Zn4SeSTe2 (Ama2) | PET-OMat-S (machine-learned potential) | formation energy -0.6 eV per atom
Pt2VSe3Te3 (P3m1) | rev-vdW-DF2 | formation energy -0.4 eV per atom
GaHgInF6 (P312) | PET-MAD-S 1.6 (machine-learned potential) | formation energy -2.2 eV per atom
Pt4In3Sn (I4/mmm) | PET-OMAD-S (machine-learned potential) | formation energy -0.3 eV per atom
PdFeCaSi2 (I-4m2) | GGA-PBEsol | formation energy -0.7 eV per atom
In3BAs2Sb2 (Pmm2) | PET-MAD-S 1.6 (machine-learned potential) | formation energy 0.0 eV per atom
Cu4AgRh3 (P2/m) | r²SCAN (remark: doubtful: it includes the strain energy of another functional's geometry) | formation energy 0.1 eV per atom
Cu3Pt (Pmm2) | HSE (remark: doubtful: it includes the strain energy of another functional's geometry) | formation energy -0.1 eV per atom [experimental value: Cu3Pt (Pm-3m): formation enthalpy -43.19 kJ/mol (powder, direct synthesis calorimetry)]
MoZrMg2N4 (P2/m) | AM05 (remark: doubtful: it includes the strain energy of another functional's geometry) | formation energy -1.2 eV per atom
VMg3O4 (Cmmm) | GGA-PBEsol | formation energy -2.5 eV per atom
BiIn5Te9 (Cm) | r²SCAN+D3(BJ) | formation energy -0.4 eV per atom
Hg4Zn2SSe5 (P3m1) | GGA-PBEsol | formation energy -0.3 eV per atom